{"compound": "chalcopyrite AgGaS2", "space_group": "#122", "system": "(1 0 2) surface plane", "method": "r2SCAN meta-GGA", "surface energy γ [J/m2]": 0.50}
{"compound": "MgTi4O8", "space_group": "F-43m", "method": "r2SCAN meta-GGA", "remark": "the magnetic order is undecided", "magnetization M [μ_B/atom]": 0.00}
{"compound": "Fe3Ge", "space_group": "Pm-3m", "method": "r2SCAN meta-GGA", "hyperbolic window width ΔE [eV]": 0.00, "C* (CIE L*C*h)": 8, "L* colour parameter": 82, "color coordinate a*": -1, "yellowness (b*)": 8, "minimum principal-axis plasma energy ħω_p,min [eV]": 5.41}
{"compound": "Magnéli phase V5O9", "space_group": "#2", "method": "harmonic phonons in HSE06 (with PBEsol+U's Born charges)", "average vibrational frequency calculated with the HSE06 hybrid functional [cm-1]": 409, "vibrational zero-point energy (ZPE) with the HSE06 hybrid functional [meV per atom]": 76.1, "phonon ω_min over cell-doubling q (HSE06, < 0 if imaginary) [cm-1]": 83, "phonon ω_max (HSE06) [cm-1]": 907, "rms vibrational amplitude of vanadium along a single axis at 0 K with the HSE06 hybrid functional [Å]": 0.0367, "HSE06 mean force constant of V [N/m]": 380}
{"compound": "monoclinic Cu2SiTe2Se", "space_group": "#9", "method": "r2SCAN+rVV10", "shear elastic modulus [GPa]": 29, "Young's modulus [GPa]": 75}
{"compound": "orthorhombic LaMg2Ga4", "space_group": "#71", "method": "r2SCAN meta-GGA", "heat of formation [eV atom⁻¹]": -0.45}
{"compound": "Sr3AsP", "space_group": "P21/c", "method": "G₀W₀@r2SCAN (with r2SCAN's spin-orbit coupling added)", "calculated spin-orbit-corrected G0W0 minimum direct gap [eV]": 1.37, "calculated Eg,dir − Eg (G0W0+SOC) [eV]": 0.00}
{"compound": "Sc5GaTe4", "space_group": "I4/m", "system": "(001) surface", "method": "r2SCAN+rVV10", "surface energy γ [J/m2]": 0.62}
{"compound": "monoclinic Li3TaO4", "space_group": "#13", "method": "r2SCANh", "calculated energy band gap [eV]": 6.05, "lab value": "Li3TaO4 (alloy, Fm-3m): band gap = 4.65 eV"}
{"compound": "hexagonal LuInO3", "space_group": "#185", "method": "r2SCANh, of the electrons alone, at long wavelengths", "optical anisotropy Δn": 0.032, "RI": 1.982}
{"compound": "tetragonal Sc4TiN4", "space_group": "#87", "method": "r2SCAN meta-GGA", "bulk elastic modulus [GPa]": 177}
{"compound": "orthorhombic CaRhAs2", "space_group": "#63", "system": "start: r²SCAN", "method": "G₀W₀@r2SCAN", "G0W0 quasiparticle lifetime of electrons 2 eV above the Fermi level [fs]": 7.74, "electron IMFP at 2 eV (G0W0) [nm]": 4.7, "inelastic lifetime τ of 2 eV holes in the G0W0 approximation [fs]": 5.2, "G0W0 hole inelastic mean free path at 2 eV [nm]": 1.4, "electron IMFP at 5 eV (G0W0) [nm]": 1.0}
{"compound": "orthorhombic MgBe2Te3", "space_group": "#36", "system": "temperature: 300, mass of: Be, mass: 112.4", "method": "Boltzmann equation in r2SCAN+rVV10, with Be's mass set to 112.4", "coherence fraction κC/(κP + κC) at 300 K from r2SCAN BTE calculations with one element's mass modified [%]": 1.00, "Γ_4ph/Γ_total of heat-carrying phonons at 300 K (r2SCAN, BTE, mass of one element changed) [%]": 9.0, "mean free path above which phonons carry half of the heat at 300 K (Boltzmann transport equation, r²SCAN, altered mass for one element) [nm]": 120.3, "a-axis lattice thermal conductivity κ_lat at 300 K with mass substitution on one element (r2SCAN, phonon BTE) [W/m·K]": 8.60, "b-axis lattice thermal conductivity at 300 K (BTE, r2SCAN) with the atomic mass of one element changed [W/m·K]": 9.98, "phonon thermal conductivity in the c direction at 300 K from the BTE with r2SCAN force constants and one element assigned a different mass [W/m·K]": 9.35}
{"compound": "tetragonal Zn2GeS4", "space_group": "#121", "method": "HSE06 hybrid DFT", "valence band complexity factor Nv*K* from HSE06": 1.9, "HSE06 hole effective mass along the lightest direction [m₀]": 1.04, "HSE06-calculated hole mass mh along the highest-mass direction [m₀]": 1.16, "minimum vertical separation between the two highest valence bands near the VBM (HSE06) [eV]": 0.04, "assured HSE06 complexity factor for holes": 1.7, "assured hole density-of-states effective mass (HSE06) [m₀]": 1.54}
{"compound": "triclinic ZnHPO4·H2O", "space_group": "#1", "method": "r2SCAN+rVV10", "bulk elastic modulus [GPa]": 43}
{"compound": "orthorhombic SrSn2O3", "space_group": "#62", "method": "r2SCAN meta-GGA", "magnetization M [μ_B/atom]": 0.00}